Calculated properties

compound	symmetry	case	method	remark	result	measured
zinc-blende strontium sulphide	-	-	r2SCANh	-	V/N 36.9 Å^3/atom	SrS (Fm-3m): volume = 27.14 Å³/atom (diffraction)
NiMnO3	#161	-	HSE06	-	calculated smallest direct gap 2.23 eV; theoretical density 5.79 g/cm^3; energy relative to the most stable decomposition products 79 meV atom⁻¹	NiMnO3 (rhombohedral, R-3): band gap = 2.2 eV (nanostructure, UV-visible absorption)
Hf3CoSi3	#12	(20-1) surface plane	r2SCAN	-	E_surf 2.13 J/m^2	-
SrCaMn2O6	Pmn21	-	HSE06	-	largest atomic magnetic moment 2.53 μ_B; saturation magnetisation μ_0M_s 0.00 T; energy advantage of parallel spin alignment over the best alternative arrangement -54 meV per magnetic atom	-
Be3ReO2(OH)N2	#6	gap: HSE06, wavelength: 589, thickness: 500	r2SCAN+rVV10 with independent particles and HSE06's gap, at long wavelengths	-	index of refraction n(λ → ∞) at the independent-particle level 2.42; IPA birefringence Δn(0) in the static limit 0.347	-
YMnBi2	#164	neutral Mn vacancy defect, Mn-rich conditions	r2SCAN	-	defect formation enthalpy ΔH_f 1.36 eV	-
Ti11SiO24	#5	-	r2SCAN+U	-	V/N 11.2 Å^3/atom	-
PbSm2ZrO7	#13	neutral O vacancy defect	r2SCAN	4f moments left out	net moment change per monovacancy (ΔM_vac) 0.00 μ_B	-
MgZr3N4	#139	(100) surface plane	r2SCAN	on (100), with the saddle 0.53 eV below the gas	E_a(H2O(g) dissociative adsorption, r2SCAN) 0.00 eV	-
TaPt8Cu3	#12	-	r2SCAN	-	K_0 243 GPa	-
CsHf8Zr4N16	#166	-	PBEsol	-	formation energy from the elements -1.60 eV/atom	-
Ga11ZrO18	#8	-	r2SCAN	-	K_0 163 GPa	-
Na5(CN2)2	#12	-	r2SCAN+rVV10	-	theoretical density 2.04 g/cm^3; energy relative to the most stable decomposition products 34 meV atom⁻¹; cohesive energy (E_coh) 4.18 eV/atom; Fermi-level density of states 0.06 per eV per atom	-
Y6RuO12	#148	-	r2SCAN	-	modulus of elasticity in shear 64 GPa; tensile modulus 168 GPa	-
MgNiMn2O6	#148	-	r2SCAN+U	-	modulus of elasticity in shear 106 GPa; tensile modulus 268 GPa	-
BaPbSnTeSe2	#156	-	r2SCAN+rVV10	-	hydrogenic acceptor level depth E_A − E_V 0.6 meV; acceptor Bohr radius 127.4 Å; hydrogenic donor ionization energy E_D 0.4 meV; effective Bohr radius of a hydrogenic donor 173.0 Å; static relative permittivity ε_r screening a point charge 105.6	-